Computed values

At the MACE-MPA-0 (machine-learned potential) level, MgSiO3 (R3c) shows a Hill-averaged shear modulus GH of 133.8 GPa, a Young's modulus E in the Hill approximation of 332.7 GPa, a C11 of 447.0 GPa, a C12 of 151.6 GPa, a C13 of 99.81 GPa and a C33 of 367.6 GPa. Experimentally, MgSiO3 (Ca-poor pyroxene) has a shear modulus of 76 GPa. Experimentally, MgSiO3 (phase not stated) has a Young's modulus of 90 GPa (ceramic).

At the PBEsol level, La4CuAlO8 (C2/m) shows a shortest Al–X distance (X in the first shell) of 1.830 Å and a first-shell Al bond distance (max.) of 1.830 Å.

At the PBE+D3(BJ) level, TiSnS3Se (P3m1) (at 6 GPa) shows an atomic volume of 18.6 Å3/atom.

At the PET-OMAD-S (machine-learned potential) level, RbAlO2 (Fd-3m) (+3% biaxial strain in the (110) plane, other dimensions held) shows a strain energy per atom of 19.18 meV/atom and a mean in-plane stress (negative in compression) of 5.873 GPa.

According to PBEsol, ordered Cs0.5K0.5I (P-3m1) (remark: without LO-TO splitting) has a top zone-centre optical mode of 118 1/cm.

According to LAK, KLiBi2O6 (R3m) has an average DOS within approximately ±0.2 eV of the Fermi level of 1.055 states/eV per atom.

At the revTPSS level, m-HfO2 (-2% uniaxial strain along [010]) shows a calculated minimum direct band gap of 4.172 eV. Measurements on unstrained HfO2 (monoclinic, P21/c) find a smallest direct gap of 5.61 eV (powder, 300 K, diffuse reflectance).

According to WC, Ta2Si (P-3m1) has a calculated electronic band gap of 0.00 eV. In the lab, Ta2Si (I4/mcm) shows a band gap of 0 eV (metallic, no gap).

According to GW (G0W0 from PBE), cubic perovskite AlYO3 (at 15 GPa) has a calculated minimum direct band gap of 5.433 eV.

According to rVV10, PtCrS4 (P2/m) (+1% biaxial strain in the (100) plane) has a magnetic moment per atom of 0.41 μ_B/atom.

According to r²SCAN, RbNb2O5 (Cmmm) has a first-shell Nb bond distance (max.) of 2.141 Å.

At the PBEsol level, ZrTa4C5 (C2/m) shows an atomic volume of 11.2 Å3/atom.

At the PBEsol level, Na2S (Fm-3m) (at 4 GPa) shows a calculated electronic band gap of 2.79 eV.

At the LDA level, AlMn2V (Pm-3m) (remark: doubtful: it includes the strain energy of another functional's geometry) shows an E_f of -0.26 eV per atom.

According to r²SCAN, MgGeN2 (P3m1) (+2% biaxial strain in the (0001) plane) has a strain energy per atom of 9.710 meV/atom and a mean in-plane stress (negative in compression) of 6.172 GPa.

According to PBEsol, Be2RbBO3F2 (R32) (at 5 GPa) has a calculated minimum direct band gap of 6.872 eV. In experiments on Be2RbBO3F2 (R32) at ambient pressure, the optical gap is 8.18 eV (UV absorption edge).

According to PBE, YLaNa2O4 (C2/m) has a directionally averaged hole effective mass (harmonic mean) of 1.512 mₑ.

At the GW (G0W0 from PBE) level, ZnO (P4_2/mnm) shows a calculated minimum direct band gap of 1.874 eV. Experimentally, ZnO (wurtzite, P63mc) has a band gap of 3.37 eV (bulk).

At the PET-OMat-S (machine-learned potential) level, Hf2Zr2N3 (R3m) (remark: without LO-TO splitting) shows a top zone-centre optical mode of 531 1/cm.

At the LDA (VWN) level, BiI (F-43m) shows an electronic DOS g(EF) of 1.150 states/eV per atom and a mean Fermi speed of 3.560 10⁵ m/s.

At the PBEsol level, PbSiGe2 (P-4m2) (-1% biaxial strain in the (001) plane) shows a calculated electronic band gap of 0.00 eV.

At the SevenNet-l3i5 (machine-learned potential) level, In2Ag2Au3Sb3 (Pm) (remark: doubtful: it relaxed to a cell whose proportions differ from the given one's by over 8%) shows an E_f of -0.02 eV per atom.

According to EAM (force field), Al3Ni2Pt (Fmm2) (+2.4% uniaxial strain along [100]) has an atomic volume of 14.6 Å3/atom.

At the PBE level, Zr2SbSi3 (C2/m) shows an atomic volume of 18.6 Å3/atom.